Computed values

According to PET-OMAD-S (machine-learned potential), NbMoN2 (space group P-3m1) (-1.5% uniaxial strain along [0001]) has an energy difference ΔE with respect to the unstrained lattice of 4.473 meV atom⁻¹ and a σ (uniaxial, tension positive) of -9.244 GPa.
At the MACE-MPA-0 (machine-learned potential) level, rock-salt LaN (space group Fm-3m) (-1.2% [001] uniaxial strain) shows an energy difference ΔE with respect to the unstrained lattice of 1.202 meV atom⁻¹ and a σ (uniaxial, tension positive) of -1.775 GPa.
At the PET-OMat-S (machine-learned potential) level, SnSi3C2Ge2 (space group Cm) shows a shear modulus (VRH average) of 68.66 GPa, a Hill-averaged Young's modulus of 168.8 GPa, a Hill-averaged Poisson ratio of 0.229, a Vickers hardness (empirical model) of 10.37 GPa, a longitudinal sound velocity v_l (polycrystalline) of 6.508 km s⁻¹ and a v_t (polycrystal) of 3.856 km s⁻¹.
Measurements on Si (Fd-3m) find a volume of 20.02 Å³/atom (diffraction). According to r²SCAN, hexagonal diamond Si (space group P63/mmc) has a V/N of 20 Å^3/atom.
At the GGA-PBE level, orthorhombic TiHfO4 (space group P21212) ((001) in-plane biaxial strain of -3%, no out-of-plane cell relaxation) shows a mean nearest-neighbor separation of 1.932 angstrom, a shortest O–X distance (X in the first shell) of 1.873 angstrom and a longest O bond length in the first coordination shell of 2.158 angstrom.
As measured, MgO (Fm-3m) has a longitudinal speed of sound of 9.5 km/s (298 K), a transverse speed of sound of 6.04 km/s (rock salt, polycrystal) and a Debye temperature of 950 K (from elastic constants, approximate value). According to PET-OMat-S (machine-learned potential), MgO (space group Fm-3m) has a longitudinal sound velocity v_l (polycrystalline) of 9.419 km s⁻¹, a v_t (polycrystal) of 5.794 km s⁻¹ and a Debye temperature Θ_D from the average sound velocity of 894.4 K.
According to PET-MAD-S 1.6+D3(BJ) (machine-learned potential), monoclinic AsPN2I4 (space group Cm) has a lowest ω_opt(Γ) (< 0 if imaginary) of 15.27 cm⁻¹.
Experimentally, Te (P3121) has a bulk modulus of 23 GPa (298 K). According to DFT-LDA, trigonal Te (space group P3121) has a K_0 of 41 GPa.
At the PBE+D3(BJ) level, MgMnPCl (space group R3m) (remark: not the ground state) shows an a-axis lattice constant of 3.725 angstrom, a cell length c of 18.77 angstrom, a density of 3.217 g cm⁻³ and a mean nearest-neighbor separation of 2.490 angstrom.
At the r²SCAN level, rhombohedral Sn2Au3Co3 (space group R-3m) shows a calculated bandgap of 0.0 eV.
According to GGA-PBEsol, monoclinic TaSbO5 (space group Pm) has a shortest Ta–X distance (X in the first shell) of 1.864 angstrom and a longest Ta bond length in the first coordination shell of 2.199 angstrom.
At the GGA-PBE level, monoclinic Al3B5N4As4 (space group Cm) (at the lattice parameters of Al3B5N4P4) (remark: doubtful: the average over energy may be far from the value at the Fermi level itself, and can even change the other way) shows a mean density of states in a window of roughly ±0.4 eV centred on E_F of 0.178 states/eV per atom.
According to CHGNet 0.3.0 (machine-learned potential), a free-standing 2D crystal of ZrTe2 (-0.5% uniaxial strain along the shortest lattice vector) has an energy difference ΔE with respect to the unstrained lattice of 0.038 meV atom⁻¹ and a uniaxial stress as force per unit width (positive for tension) of -0.057 N/m.
Measurements on Al2GaN3 (alloy, P63mc) find a refractive index of 2.174 (film, in the basal plane, prism coupling at 632.8 nm). At the GGA-PBE level, orthorhombic Al2GaN3 (space group Immm) (under biaxial strain of -1% in the (001) plane) shows a lowest ω_opt(Γ) (< 0 if imaginary) of 185.4 cm⁻¹, an ε_∞ (isotropic average) of 5.942 and a n_∞ (orientational average) of 2.438.
According to PET-MAD-S 1.6 (machine-learned potential), orthorhombic TaZrSi4 (space group F222) has a V/N of 15 Å^3/atom.
According to revPBE, tetragonal SnTiCaSrO6 (space group I-4) has an electron effective mass m* of 0.64 mₑ.
When unstrained SiO2 (P3221) is measured, the volume is 12.58 Å³/atom (298 K, diffraction). At the rigid-ion Morse (force field) level, quartz (SiO2) (space group P3221) (under biaxial strain of +1.2% in the (10-10) plane) shows a V/N of 13 Å^3/atom.
According to GGA-PBE, LiAuPbN2 (space group P-4m2) has a V/N of 16 Å^3/atom.
According to PBEsol+D3, a free-standing 2D crystal of BiSbTe3 (biaxial strain ε_∥ = +0.8%) has an electron affinity (EA) of 4.4 eV.
According to PBE+D3(BJ), InGa3Se3S (space group P3m1) (+1.5% uniaxial strain along [1-100]) has an energy difference ΔE with respect to the unstrained lattice of 1.311 meV atom⁻¹ and a σ (uniaxial, tension positive) of 1.130 GPa.
At the revTPSS level, orthorhombic SnGeO4 (space group Pnc2) (under biaxial strain of -3% in the (001) plane) (remark: doubtful) shows an orientationally averaged effective hole mass (harmonic average) of 0.827 mₑ.
At the MACE-MPA-0 (machine-learned potential) level, orthorhombic ScGeSbTe4 (space group Cmme) (under biaxial strain of +1.6% in the (001) plane) shows a V/N of 31 Å^3/atom.
At the PET-OMat-S (machine-learned potential) level, monoclinic Al3Ga3N5As (space group Cm) shows a K_0 of 142 GPa.
According to GGA-PBE, rhombohedral MnS (space group R-3m) (under biaxial strain of -0.75% in the (0001) plane) has a magnetic moment per atom of 0.0 μB per atom.